Simulation summary

Crystal & Case & Functional & Volume [Å³ per atom] & experiment \\
\hline
cubic boron nitride & under uniaxial strain of +1.2% in the [110] direction & r2SCAN & 5.9 & unstrained BN (F-43m): volume = 5.91 Å³/atom (diffraction) \\